HfZr3O8 (Amm2), -1.5% biaxial strain in the (001) plane by HSE06@PBE → calculated bandgap energy 6.2 eV
ZnCdV2O7 (C2/m), C2 ordered phase, 67% dissimilar pairs by HSE06 → calculated bandgap energy 3.6 eV
Co2HfSi2 (I4/mmm), (001) biaxial strain, ε = -4.5% by RPBE+SOC → calculated bandgap energy 0.0 eV
Co2TlS2 (I4/mmm) by rev-vdW-DF2 → calculated bandgap energy 0.0 eV
Sr2CaWO6 (Fm-3m) by HSE06@PBE → calculated bandgap energy 4.6 eV [lab value: Sr2CaWO6 (double perovskite, P21/c): band gap 3.51 eV (powder, optical gap quoted from earlier work)]
C15 ZrMn2 by RPBE → calculated bandgap energy 0.0 eV
Si2C3 (I-4m2), under uniaxial strain of -1.2% in the [001] direction by HSE06 → calculated bandgap energy 2.2 eV
tetragonal Ruddlesden-Popper Sr3Hf2O7, +2% uniaxial deformation along [110], cell otherwise fixed by PBE → calculated bandgap energy 3.7 eV
Cd2ZnSeTe2 (Imm2), (100) biaxial strain, ε = +2% by GLLB-SC → calculated bandgap energy 0.9 eV
InN (F-43m), -4.5% biaxial strain in the (001) plane, other dimensions held by WC → calculated bandgap energy 0.0 eV [lab value: unstrained InN (zincblende, F-43m): band gap 0.61 eV (direct)]
Au2AgInSn4 (P2/m) by LDA → calculated bandgap energy 0.0 eV
Suzuki-type Na6MnCl8 by PBE0 → calculated bandgap energy 6.0 eV
hexagonal WSi2 (P6222), +1.5% biaxial strain in the (10-10) plane by B3LYP → calculated bandgap energy 0.9 eV [lab value: WSi2 (hexagonal, P6222): band gap 0.4 eV (film, thermal gap from intrinsic region above 800 K, metastable phase, sheet resistivity vs temperature)]
ErMg2 Laves phase by PBEsol → calculated bandgap energy 0.0 eV
Cd4SeTe3 (P3m1) by HSE06+D3(BJ) → calculated bandgap energy 1.3 eV
AlGaAsP (Pmm2), (010) biaxial strain, ε = -1.2% by PBE → calculated bandgap energy 1.4 eV